Simulation summary

Ni6PtFe (space group Fm-3m) | WC | magnetization M 0.87 μ_B/atom
zinc blende ZnTe, -4.5% uniaxial strain along [110] | DFT-PBEsol (remark: doubtful) | ε(0) 11.4; vs experiment: unstrained ZnTe (zincblende, F-43m): static permittivity = 10.38
ordered InP0.75As0.25 (space group Amm2) | MACE-MPA-0 (machine-learned potential) | atomic volume 27.4 Å³/atom
ordered In0.25Ga0.75As (space group P3m1) | DFT-PBE | calculated band gap 0.00 eV; vs experiment: In0.25Ga0.75As (alloy, F-43m): band gap = 1.18 eV (film, strained on GaAs, optical measurement)
1T-TaSe2 (space group P-3m1), -1.5% biaxial strain in the (0001) plane | DFT (LDA) | atomic volume 20.1 Å³/atom; vs experiment: unstrained TaSe2 (P63/mmc): volume = 21.75 Å³/atom (diffraction)
WSb2 (space group Fdd2) | LAK (remark: doubtful: it includes the strain energy of another functional's geometry) | ΔEf 0.47 eV/atom
Janus SnSSe (space group P3m1), +1.5% biaxial strain in the (0001) plane | DFT (LDA) (remark: without LO-TO splitting) | highest optical phonon frequency at Γ 299 cm⁻¹
NiTi2 (space group Fd-3m), +1.2% uniaxial strain along [001] | DFT-PBEsol | atomic volume 14.4 Å³/atom; vs experiment: unstrained NiTi2 (Fd-3m): volume = 14.94 Å³/atom (diffraction)
Sn4Cu (space group Ccce) | r2SCAN+D3(BJ) | ΔEf 0.11 eV/atom
rock salt tin monophosphide, +1.5% uniaxial strain along [001] | PBE+D3(BJ) | lowest Γ-point phonon frequency excluding acoustic modes (imaginary reported as negative) 82.97 cm⁻¹
K4P3I3 (space group Cm) | rev-vdW-DF2 | effective mass of electrons 1.03 m_0
tr3-calcium disilicide, started as R-3m (form 1) | PET-MAD-S 1.6 (machine-learned potential) | atomic volume 22.4 Å³/atom; vs experiment: CaSi2 (P-3m1): volume = 22.25 Å³/atom (diffraction)
GeSSe, sheet, +1.5% biaxial strain in its plane | DFT-PBE | strain energy per atom 4.218 meV per atom | average in-plane stress (tensile positive) 1.417 N/m
4H-carborundum, started as P63mc | DFT-PBE | calculated band gap 2.23 eV; vs experiment: band gap = 3.26 eV (4H polytype)
In4TeSeS2 (space group P3m1) | SevenNet-l3i5+D3(BJ) (machine-learned potential) | incompressibility 30 GPa
InNi2Sb (space group P21) | DFT-PBE | atomic volume 17.2 Å³/atom
GaSc2YN4 (space group P4/mmm) | DFT (LDA) | atomic volume 11.5 Å³/atom
Na2H2SbI (space group Pm) | PW91 (remark: doubtful) | hole effective mass mh* harmonically averaged over directions 0.833 m_0
PbTiO3 (lead titanium oxide) (space group Amm2), -3% biaxial strain in the (100) plane, other dimensions held | DFT-PBEsol | calculated minimum direct band gap 2.184 eV
CoPtSi2 (space group Pmn21) | PET-OMat-S (machine-learned potential) (remark: without LO-TO splitting) | highest optical phonon frequency at Γ 468 cm⁻¹
MgCaS2 (space group R-3m), on the lattice of SrMgS2 | GW (G0W0 from PBE) | calculated minimum direct band gap 4.510 eV
CrNbS2O10 (space group P4), +2% uniaxial strain along [100] | DFT-PBEsol | magnetization M 0.19 μ_B/atom
ReVSe2S2, freestanding sheet, +1% uniaxial strain in its plane, at right angles to a shortest lattice vector, other dimensions held | DFT-PBE | strain energy per atom 0.955 meV per atom | uniaxial stress as force per unit width (positive for tension) 1.117 N/m
VZnNaO4 (space group Cmcm) | PBE+U | ΔEf -2.17 eV/atom
W2V2CN3 (space group Pmm2), -1% biaxial strain in the (001) plane | PW91 | electronic density of states near the Fermi level (within about 0.2 eV) 0.304 states/eV per atom | strain energy per atom 4.699 meV per atom | mean in-plane stress (negative in compression) -7.995 GPa
ordered W0.5Mo0.5GeSi (space group P4mm) | DFT-PBEsol | atomic volume 14.1 Å³/atom
AlZnPdLu (space group F-43m) | PW91 | lowest Γ-point phonon frequency excluding acoustic modes (imaginary reported as negative) 103.5 cm⁻¹
ordered Ge0.5Si2Sn0.5C2 (space group P3m1), +2% biaxial strain in the (10-10) plane | DFT (r2SCAN) | c-axis lattice parameter 14.15 Å | density 4.300 g/cm³ | ⟨dNN⟩ 1.956 Å | shortest C nearest-neighbour distance 1.880 Å | longest center-to-vertex distance in the C coordination polyhedron 2.112 Å | strain component in the direction normal to (10-10) -1.116 %
TiCrCo4 (space group F-43m), -2.25% biaxial strain in the (001) plane | DFT-PBE | atomic volume 11.8 Å³/atom
Al2B4N5P (space group Cm) | DFT-PBEsol (remark: doubtful: it includes the strain energy of another functional's geometry) | ΔEf -0.82 eV/atom
RuNbS4 (space group P21/c), at 5 GPa | DFT-PBE | lattice parameter along the a axis 5.935 Å | cell parameter along the b axis 5.722 Å | c-axis lattice parameter 5.777 Å | density 5.455 g/cm³ | ⟨dNN⟩ 2.355 Å | average Nb-site bond length (6 nearest neighbors) 2.454 Å
SnCdS2 (space group P4mm), at 2 GPa | rev-vdW-DF2 | atomic volume 22.4 Å³/atom